WAl4 (Cmmm) by DFT (PBEsol) => D_calc 5.50 g/cm3, signed distance to the hull of all other phases (positive above) 423 meV atom⁻¹, electronic DOS g(E_F) 0.90 per eV per atom; vs lab value: WAl4 (Cm): density 6.04 g/cm³ (X-ray)
V2MoO8 (Cmm2) by G0W0 from r2SCAN (with r2SCAN's spin-orbit coupling added) => smallest direct bandgap in single-shot GW (G₀W₀) with spin–orbit effects 2.63 eV, calculated E_g,dir − E_g (G0W0+SOC) 0.44 eV
Zr4CuO2 (Cmcm) by DFT (r2SCAN) => electron-phonon resistivity at 300 K 54.7 μΩ-cm
Ca2Ag5 (Ibam) by r2SCAN with the coupling to phonons => r2SCAN electronic specific heat coefficient γ, including any spin-orbit correction 8.32 mJ/(mol K²)
NdCo4B (P6/mmm) by DFT (r2SCAN) => atomic volume 12.8 Å³/atom; vs lab value: volume 12.84 Å³/atom (diffraction)
Ba2TiOF6 (Cc) by r2SCAN+U+rVV10 => magnetic moment 0.00 μB per atom
CuV2(PO4)3 (R-3c) by r2SCAN+U => formation energy -2.32 eV atom⁻¹
Cs2ZnI4 (Pnma) by DFT (r2SCAN) => bulk modulus K 9 GPa